DFT results

Within HSE06, CuCN (R3m) is found to have a cell volume per atom of 23.0 A^3/atom.
rhombohedral Ca<sub>2</sub>Zn<sub>2</sub>GeN<sub>4</sub> (#166) was studied in r²SCAN, where its cell volume per atom equals 11.9 A^3/atom.
tetragonal iron iridium platinum silicide Fe<sub>4</sub>IrPtSi<sub>2</sub> (#115) was studied in r²SCAN, where its cell volume per atom equals 12.5 A^3/atom.
orthorhombic rubidium silver vanadium selenide Rb<sub>2</sub>AgVSe<sub>4</sub> (#70) was studied in r2SCAN+rVV10, where its cell volume per atom equals 30.1 A^3/atom. Experimentally, it has a volume of 30.71 Å³/atom (diffraction).
SiPH6Br (Cm) was studied in r2SCAN+D4, where its cell volume per atom equals 15.0 A^3/atom.
Within r²SCAN, orthorhombic copper(II) chromate (CuCrO<sub>4</sub>) (#63) is found to have a cell volume per atom of 11.6 A^3/atom.
Within PBE, monoclinic barium iodate (Ba(IO<sub>3</sub>)<sub>2</sub>) (#15) is found to have a cell volume per atom of 19.8 A^3/atom.
tetragonal strontium nickel rhodium silicide SrNiRhSi<sub>2</sub> (#119) was studied in r²SCAN, where its cell volume per atom equals 17.3 A^3/atom.
Within r²SCAN, triclinic lanthanum copper rhodium oxide La<sub>4</sub>Cu<sub>3</sub>RhO<sub>12</sub> (#2) is found to have a cell volume per atom of 11.9 A^3/atom.
Within r²SCAN, monoclinic NbSeBr (#12) is found to have a cell volume per atom of 25.6 A^3/atom.
Within r2SCAN+rVV10, tetragonal potassium tetraperoxoniobate (K<sub>3</sub>Nb(O<sub>2</sub>)<sub>4</sub>) (#121) is found to have a cell volume per atom of 14.6 A^3/atom.
SmAu2Ge2 (P2_1/m, No. 11) was studied in r²SCAN, where its cell volume per atom equals 20.3 A^3/atom.
Within r²SCAN, triclinic sodium gadolinium chloride NaGdCl<sub>4</sub> (#2) is found to have a cell volume per atom of 25.7 A^3/atom.
cubic sodium thallium lutetium fluoride NaTl<sub>2</sub>LuF<sub>6</sub> (#225) was studied in r²SCAN, where its cell volume per atom equals 16.7 A^3/atom.
Within r²SCAN, monoclinic sodium lithium tantalum oxide NaLi<sub>4</sub>TaO<sub>5</sub> (#12) is found to have a cell volume per atom of 10.4 A^3/atom.
hexagonal manganese arsenide (MnAs) (#194) was studied in r²SCAN, where its cell volume per atom equals 21.4 A^3/atom. Experimentally, MnAs (Pnma) has a volume of 16.73 Å³/atom (diffraction).
CoFe2O2F4 (P21) was studied in r2SCAN+U, where its cell volume per atom equals 11.3 A^3/atom.
Mn3O4F (Cmcm) was studied in r2SCAN+U, where its cell volume per atom equals 12.0 A^3/atom.
Ta2Rh6B (Fm-3m) was studied in r²SCAN, where its cell volume per atom equals 13.7 A^3/atom.
monoclinic NbVO<sub>3</sub>(OH) (#9) was studied in r2SCAN+rVV10, where its cell volume per atom equals 9.9 A^3/atom.
cubic Li-Tb-Mg compound LiTbMg<sub>4</sub> (#216) was studied in r²SCAN, where its cell volume per atom equals 25.0 A^3/atom.
Within r²SCAN, B2 HfCo is found to have a cell volume per atom of 15.9 A^3/atom. In the lab, it shows a volume of 15.84 Å³/atom (diffraction).
triclinic gold vanadium chloride AuVCl<sub>6</sub> (#2) was studied in r2SCAN+rVV10, where its cell volume per atom equals 22.7 A^3/atom.
tetragonal sodium ruthenium oxide NaRu<sub>4</sub>O<sub>8</sub> (#87) was studied in r²SCAN, where its cell volume per atom equals 10.5 A^3/atom.
Within r²SCAN, cubic Rh-Pd-Sn compound Rh<sub>2</sub>PdSn (#225) is found to have a cell volume per atom of 15.5 A^3/atom.
Within r²SCAN, cubic UB<sub>3</sub>C<sub>3</sub> (#223) is found to have a cell volume per atom of 8.2 A^3/atom.
Within r2SCAN+rVV10, orthorhombic ordered W<sub>0.5</sub>Mo<sub>0.5</sub>Te<sub>2</sub> (#31) is found to have a cell volume per atom of 26.2 A^3/atom.
cubic Li-Pr-Sn compound LiPrSn (#216) was studied in r²SCAN, where its cell volume per atom equals 25.9 A^3/atom.
Within r²SCAN, orthorhombic europium platinum silicide EuPtSi<sub>2</sub> (#63) is found to have a cell volume per atom of 19.1 A^3/atom.
Within r2SCAN+U, rhombohedral copper beryllium chromium oxide CuBe<sub>2</sub>CrO<sub>4</sub> (#166) is found to have a cell volume per atom of 8.7 A^3/atom.
Within r²SCAN, hexagonal molybdenum phosphide Mo<sub>2</sub>P<sub>3</sub> (#187) is found to have a cell volume per atom of 15.5 A^3/atom.
tetragonal Pd-In compound Pd<sub>2</sub>In (#139) was studied in r²SCAN, where its cell volume per atom equals 16.5 A^3/atom.